Simulation summary

Co2Ni6Si3Ge (space group P3m1) by PET-OMat-S (machine-learned potential) → Hill-averaged shear modulus GH 55.30 GPa, Hill Young's modulus EH 152.0 GPa, single-crystal elastic constant C11 316.8 GPa, single-crystal elastic constant C12 220.5 GPa, single-crystal elastic constant C13 112.2 GPa, single-crystal elastic constant C33 310.8 GPa
Zr2VW3 (space group Cmmm) by SevenNet-0 (machine-learned potential) → Hill-averaged shear modulus GH 26.75 GPa, Hill Young's modulus EH 76.96 GPa
HfZr3O8 (space group Pm) by GGA-PBEsol → density 3.850 g/cm³, average nearest-neighbor distance ⟨dNN⟩ 1.987 Å, cell length a 6.476 Å, cell parameter along the b axis 3.996 Å, c-axis length 9.669 Å, angle β between the conventional lattice vectors a and c 90.01 degrees
Fe7PtPd6 (space group P4/mmm), -0.75% biaxial strain in the (001) plane by SevenNet-l3i5 (machine-learned potential) → volume 14.0 Å3/atom
zinc blende ZnTe by PET-OMat-S (machine-learned potential) → volume 29.5 Å3/atom; vs observed: volume 28.22 Å³/atom (diffraction)
GeBi4Te7 (space group P-3m1) by r²SCAN+rVV10 → calculated band gap 0.61 eV; vs observed: band gap 0.21 eV (electrical resistivity)
ScIn2GaN4 (space group C2/m) by r²SCAN (remark: doubtful) → hole effective mass (harmonic mean over directions) 0.702 m_0
WTi3O8 (space group C2/m), +2.25% biaxial strain parallel to (010) by SCAN → magnetization M 0.14 μ_B/atom
AgCu2Pb (space group F-43m) by PET-MAD-S 1.6 (machine-learned potential) → lowest zone-center optical phonon frequency (negative if imaginary) 70.66 cm-1
GeSi3 (space group P3m1), -2.4% biaxial strain in the (0001) plane by GGA-PBE → electron effective mass m* 0.27 m_0
rock salt PbSe (space group Fm-3m) by r²SCAN → density 8.057 g/cm³, average nearest-neighbor distance ⟨dNN⟩ 3.090 Å, cell length a 6.179 Å, mean Pb-site bond distance (CN = 6) 3.090 Å; vs observed: density 8.28 g/cm³ (clausthalite, calculated from cell, X-ray), a = 6.13 Å (cubic)
cubic AlP by HSE → calculated band gap 2.40 eV; vs observed: band gap 2.45 eV (300 K, indirect)
NbMnB4 (space group Pmmm) by SCAN → magnetization M 0.00 μ_B/atom
Cr2PAs (space group P-6m2), external pressure of 4.5 GPa by GGA-PBE → cell length a 3.463 Å, c-axis length 5.513 Å, density 6.087 g/cm³, average nearest-neighbor distance ⟨dNN⟩ 2.409 Å, d_min(As–first shell) 2.469 Å, d_max from As to its first coordination shell 2.469 Å
GeSb2S4 (space group I-4m2) by GGA-PBEsol → volume 22.5 Å3/atom
GaScO3 (space group R-3c) by GGA-PBE → hole effective mass (harmonic mean over directions) 0.950 m_0, Hill-averaged shear modulus GH 68.36 GPa, Hill Young's modulus EH 176.9 GPa, single-crystal elastic constant C11 291.1 GPa, single-crystal elastic constant C12 139.9 GPa
Mg2WB6 (space group P6/mmm) by GGA-PBE → volume 9.3 Å3/atom
PtPdSi2 (space group Pmc21) by rev-vdW-DF2 → volume 15.2 Å3/atom
Hg5S3Se2 (space group R3m), +1% biaxial strain parallel to (0001) by GGA-PBEsol → out-of-plane strain ε⊥ for the (0001) orientation -0.902 %
RuCo4Ni2 (space group Cm) by PET-OMat-S (machine-learned potential) → compression modulus 177 GPa
Ti3MoRuCo (space group P4mm) by RPBE → DOS within ~0.2 eV of EF 0.755 states/eV per atom, spin polarization near EF -3.78 %, maximum local spin moment 0.618 μB
Cd4S2SeTe (space group Pm) by PET-OMAD-S (machine-learned potential) → volume 27.8 Å3/atom
InGa3TeSe3 (space group P3m1) by B3LYP → calculated band gap 0.92 eV
AgCuAl (space group Imm2) by GGA-PBEsol → cell length a 3.022 Å, cell parameter along the b axis 3.239 Å, c-axis length 8.662 Å, density 7.772 g/cm³, average nearest-neighbor distance ⟨dNN⟩ 2.593 Å, d_min(Ag–first shell) 2.695 Å